{"formula": "Ba3SiO5", "sg": "P-43m", "case": "neutral He interstitial, 36-atom cell", "xc": "evGW0@r2SCAN", "remark": "doubtful: the cells may differ in a second way, such as a distortion that only some of them made, so their differences needn't come from the stated change", "theoretical widest band gap in the vicinity of the Fermi level [eV]": 4.796, "theoretical gap between the highest occupied and lowest unoccupied levels [eV]": 4.796}
{"formula": "tantalum vanadium oxide (TaV3O10)", "sg": "P-4m2, #115", "case": "N substituting for O (next to 1 V), 5% N substitution", "xc": "CAM-B3LYP", "theoretical widest band gap in the vicinity of the Fermi level [eV]": 5.189, "theoretical gap between the highest occupied and lowest unoccupied levels [eV]": 5.189, "total spin moment ms of the cell [μ_B]": 1, "highest spin magnetic moment among all atomic sites [μ_B]": 0.653}
{"formula": "cesium lithium barium bromide (CsLi2BaBr5)", "sg": "P4/mmm, #123", "case": "Se substituting for Br (6-fold site), sublattice concentration 1/20", "xc": "DFT-r2SCAN", "theoretical widest band gap in the vicinity of the Fermi level [eV]": 3.593, "theoretical gap between the highest occupied and lowest unoccupied levels [eV]": 0.000}
{"formula": "bismuth gallium oxide (BiGaO3)", "sg": "P-1, #2", "xc": "vdW-DF2", "theoretical widest band gap in the vicinity of the Fermi level [eV]": 3.097, "theoretical gap between the highest occupied and lowest unoccupied levels [eV]": 3.097}
{"formula": "ZrTeS4", "case": "sheet", "xc": "r2SCAN+D3(BJ)", "theoretical widest band gap in the vicinity of the Fermi level [eV]": 1.449, "theoretical gap between the highest occupied and lowest unoccupied levels [eV]": 1.449}
{"formula": "In4Al4P7As", "sg": "Pm", "case": "neutral In vacancy (site 3 of 4), 32-atom cell", "xc": "DFT-HSE06", "theoretical widest band gap in the vicinity of the Fermi level [eV]": 1.379, "theoretical gap between the highest occupied and lowest unoccupied levels [eV]": 0.000}
{"formula": "OSiSr3", "sg": "Imma, #74", "measured": "OSiSr3 (Pnma): band gap 0.84 eV (powder, diffuse reflectance)", "xc": "DFT-HSE06", "theoretical widest band gap in the vicinity of the Fermi level [eV]": 0.606, "theoretical gap between the highest occupied and lowest unoccupied levels [eV]": 0.606}
{"formula": "AsGa5InP5", "sg": "Cm, #8", "case": "neutral P vacancy defect (site 1 of 5), calculated in a cell of 36 atoms", "xc": "DFT-HSE06", "theoretical widest band gap in the vicinity of the Fermi level [eV]": 0.484, "theoretical gap between the highest occupied and lowest unoccupied levels [eV]": 0.000}
{"formula": "indium aluminum iodide (InAlI4)", "sg": "P2_1/m, #11", "case": "neutral native I interstitial, calculated in a cell of 24 atoms", "xc": "HSE12s", "remark": "doubtful: a hybrid seldom loses a moment, so this one has probably kept a false state from its start", "theoretical widest band gap in the vicinity of the Fermi level [eV]": 2.241, "theoretical gap between the highest occupied and lowest unoccupied levels [eV]": 0.000, "total spin moment ms of the cell [μ_B]": 0.000, "highest spin magnetic moment among all atomic sites [μ_B]": 0.000}
{"formula": "GaAl3P4", "sg": "Pmm2", "case": "neutral Al-on-Ga antisite, under -0.75% of biaxial strain in the (100) plane ({110} on the underlying cubic axes), 32-atom cell", "xc": "GW (G₀W₀@HSE06)", "theoretical widest band gap in the vicinity of the Fermi level [eV]": 2.184, "theoretical gap between the highest occupied and lowest unoccupied levels [eV]": 2.184}
{"formula": "Cl6GeMnTl2", "sg": "R-3, #148", "case": "neutral native Cl interstitial, calculated in a cell of 30 atoms", "xc": "DFT-PBEsol", "remark": "not the ground state", "theoretical widest band gap in the vicinity of the Fermi level [eV]": 1.006, "theoretical gap between the highest occupied and lowest unoccupied levels [eV]": 0.000}
{"formula": "Br2F4Rb2Se", "sg": "I4/mmm, #139", "case": "neutral Se vacancy defect, calculated in a cell of 36 atoms", "xc": "DFT-r2SCAN", "theoretical widest band gap in the vicinity of the Fermi level [eV]": 1.675, "theoretical gap between the highest occupied and lowest unoccupied levels [eV]": 1.675}
{"formula": "yttrium scandium nitride (YSc2N3)", "sg": "Cmcm, #63", "xc": "r2SCAN+D3(BJ)", "theoretical widest band gap in the vicinity of the Fermi level [eV]": 0.894, "theoretical gap between the highest occupied and lowest unoccupied levels [eV]": 0.894}
{"formula": "strontium titanium trioxide", "sg": "Imma, #74", "case": "Ni substituting for Ti, sublattice concentration 1/6", "measured": "undoped SrTiO3 (Pm-3m): band gap 3.2 eV (powder, photoelectrochemical photocurrent spectrum)", "xc": "DD-r2SCANH", "theoretical widest band gap in the vicinity of the Fermi level [eV]": 2.337, "theoretical gap between the highest occupied and lowest unoccupied levels [eV]": 2.337}
{"formula": "tetrapotassium divanadate", "sg": "C2/m, #12", "xc": "vdW-DF-cx", "theoretical widest band gap in the vicinity of the Fermi level [eV]": 3.416, "theoretical gap between the highest occupied and lowest unoccupied levels [eV]": 3.416}
{"formula": "magnesium cadmium zinc oxide (Mg3Cd2Zn3O8)", "sg": "Cm, #8", "case": "Cl substituting for O (site 4 of 8), sublattice concentration 1/16", "xc": "DFT-PBEsol", "theoretical widest band gap in the vicinity of the Fermi level [eV]": 0.441, "theoretical gap between the highest occupied and lowest unoccupied levels [eV]": 0.000}
{"formula": "α-rubidium azide", "case": "K substituting for Rb, sublattice concentration 1/8", "xc": "vdW-DF2", "theoretical widest band gap in the vicinity of the Fermi level [eV]": 3.991, "theoretical gap between the highest occupied and lowest unoccupied levels [eV]": 3.991}
{"formula": "Ca3STe2", "sg": "P63/mmc", "xc": "DFT-HSE06", "theoretical widest band gap in the vicinity of the Fermi level [eV]": 2.390, "theoretical gap between the highest occupied and lowest unoccupied levels [eV]": 2.390}
{"formula": "Sc2Se3", "sg": "R-3m", "case": "Br substituting for Se (6-fold site), 1 in 21", "measured": "undoped Sc2Se3 (Fddd): band gap 2.13 eV", "xc": "rev-vdW-DF2", "theoretical widest band gap in the vicinity of the Fermi level [eV]": 1.279, "theoretical gap between the highest occupied and lowest unoccupied levels [eV]": 0.000}
{"formula": "Pb7S6Se2Sn", "sg": "P-1, #2", "case": "neutral Pb vacancy defect (next to 3 S and 3 Se), calculated in a cell of 32 atoms", "xc": "DFT-HSE06", "theoretical widest band gap in the vicinity of the Fermi level [eV]": 0.992, "theoretical gap between the highest occupied and lowest unoccupied levels [eV]": 0.992}
{"formula": "In2SSe2", "sg": "I4_1md, #109", "case": "Ga substituting for In, sublattice concentration 1/12", "xc": "sX-LDA", "theoretical widest band gap in the vicinity of the Fermi level [eV]": 1.922, "theoretical gap between the highest occupied and lowest unoccupied levels [eV]": 1.922}
{"formula": "Ca6Cs6I17Se", "sg": "Cm, #8", "xc": "r2SCANh", "theoretical widest band gap in the vicinity of the Fermi level [eV]": 2.728, "theoretical gap between the highest occupied and lowest unoccupied levels [eV]": 1.782, "highest spin magnetic moment among all atomic sites [μ_B]": 0.724}
{"formula": "CsGeBiBr6", "sg": "P312", "case": "S substituting for Br, 1 in 18", "xc": "DFT-HSE06", "theoretical widest band gap in the vicinity of the Fermi level [eV]": 1.983, "theoretical gap between the highest occupied and lowest unoccupied levels [eV]": 1.096, "total spin moment ms of the cell [μ_B]": 1, "highest spin magnetic moment among all atomic sites [μ_B]": 0.274}
{"formula": "Cd6SeTe5", "sg": "P3m1", "case": "neutral Cd vacancy (site 4 of 6), 36-atom cell", "xc": "DFT-PBEsol", "theoretical widest band gap in the vicinity of the Fermi level [eV]": 0.292, "theoretical gap between the highest occupied and lowest unoccupied levels [eV]": 0.000}
{"formula": "scandium gallium aluminum nitride (Sc3GaAlN5)", "sg": "R3m, #160", "case": "P substituting for N (site 4 of 5), sublattice concentration 1/20", "xc": "DFT-PBEsol", "theoretical widest band gap in the vicinity of the Fermi level [eV]": 0.306, "theoretical gap between the highest occupied and lowest unoccupied levels [eV]": 0.306}
{"formula": "rubidium tetrachloroaurate(III)", "sg": "C2/c, #15", "case": "neutral O in an interstitial position, calculated in a cell of 36 atoms", "measured": "undoped RbAuCl4 (layered ABX4 type, monoclinic, C2/c): optical gap 2.37 eV (powder absorption spectroscopy)", "xc": "DFT-HSE06", "theoretical widest band gap in the vicinity of the Fermi level [eV]": 2.737, "theoretical gap between the highest occupied and lowest unoccupied levels [eV]": 2.737}
{"formula": "beryllium zinc selenide (BeZnSe2)", "sg": "P-4m2, #115", "xc": "MN12-SX", "theoretical widest band gap in the vicinity of the Fermi level [eV]": 3.502, "theoretical gap between the highest occupied and lowest unoccupied levels [eV]": 3.502}
{"formula": "orthorhombic magnesium silicon nitride", "case": "Ca substituting for Mg, sublattice concentration 1/8", "measured": "undoped MgSiN2 (Pna21): band gap 5.6 eV (X-ray emission and absorption)", "xc": "SCAN", "theoretical widest band gap in the vicinity of the Fermi level [eV]": 4.538, "theoretical gap between the highest occupied and lowest unoccupied levels [eV]": 4.538}
{"formula": "Na2TiGeO5", "sg": "P4/nmm", "case": "Ga substituting for Ge, 1 in 4", "xc": "HISS", "theoretical widest band gap in the vicinity of the Fermi level [eV]": 5.463, "theoretical gap between the highest occupied and lowest unoccupied levels [eV]": 0.348, "total spin moment ms of the cell [μ_B]": 1, "highest spin magnetic moment among all atomic sites [μ_B]": 0.202}
{"formula": "barium silver antimonide (BaAgSb)", "sg": "P-6m2, #187", "case": "Bi substituting for Sb (site 2 of 2), sublattice concentration 1/12", "xc": "DFT-HSE06", "theoretical widest band gap in the vicinity of the Fermi level [eV]": 0.541, "theoretical gap between the highest occupied and lowest unoccupied levels [eV]": 0.541}
{"formula": "In3Al3P4As2", "sg": "P3m1", "case": "N substituting for P (site 4 of 4), 1 in 12", "xc": "DFT-r2SCAN", "theoretical widest band gap in the vicinity of the Fermi level [eV]": 0.538, "theoretical gap between the highest occupied and lowest unoccupied levels [eV]": 0.538}
{"formula": "BrClSr", "sg": "P4/nmm, #129", "xc": "evGW0@r2SCAN", "theoretical widest band gap in the vicinity of the Fermi level [eV]": 6.451, "theoretical gap between the highest occupied and lowest unoccupied levels [eV]": 6.451}